Task: estimate the r2SCAN+U result for Cs5Co2O6(O2) in C2/m, No. 12 (remark: the magnetic order is undecided).
Answer: largest atom-resolved magnetic moment 2.86 Bohr magnetons, net magnetization 0.00 T and E(lowest non-FM order) − E(FM) -77 meV per magnetic atom

Q: What does PBEsol give for CdI2-type vanadous chloride?
A: The largest hopping integral in the frontier d bands is 0.246 eV, the spread in frontier d-orbital energies ε_d is 0.09 eV, the energy width W of the d bands nearest the Fermi level is 1.37 eV and the number of dimensions spanned by the strong hopping paths is 2.

Q: What does r2SCANh give for CuGa2PN4 in I-4, No. 82?
A: The E_form is -0.5 eV/atom.

Q: What does an optimally tuned hybrid with spin-orbit coupling give for matlockite (lead chloride fluoride)?
A: The theoretical VBM–CBM gap is 5.1 eV.
In the lab, it shows a band gap of 5.2 eV (single crystal, reflection spectroscopy).

Task: estimate the r2SCAN+U result for CuMnGa2O5 in C2/m.
Answer: net magnetization 0.0 μB/atom

Q: What does r2SCAN+rVV10 give for RbPaSe3 in P6_3/mmc, No. 194?
A: The theoretical VBM–CBM gap is 0.8 eV.

Q: What does r²SCAN give for RbLiMnO2 in I-4m2, No. 119?
A: The largest atom-resolved magnetic moment is 3.77 Bohr magnetons, the net magnetization is 0.00 T and the E(lowest non-FM order) − E(FM) is -157 meV per magnetic atom.

Task: estimate the vdW-DF-cx result for AsTe in C2/m, No. 12.
Answer: theoretical VBM–CBM gap 0.0 eV

Task: estimate the an optimally tuned hybrid with spin-orbit coupling result for NaBiTi2O6 in R3.
Answer: theoretical VBM–CBM gap 3.9 eV
Experiment gives Bi0.5Na0.5TiO3 (rhombohedral perovskite, R3c) a band gap of 3.3 eV.

Q: What does PBE give for Cr3C2N in R-3m, No. 166?
A: The net magnetization is 0.0 μB/atom.

Task: estimate the PBE result for Ti5CuSb2 in I4/mcm.
Answer: density 6.46 g/cc, energy relative to the most stable decomposition products 0 meV atom⁻¹, crystal binding energy relative to isolated atoms 4.81 eV/atom and density of states at the Fermi level 1.10 per eV per atom

Task: estimate the HSE06 result for LiBrF6 in Fm-3m.
Answer: theoretical VBM–CBM gap 5.0 eV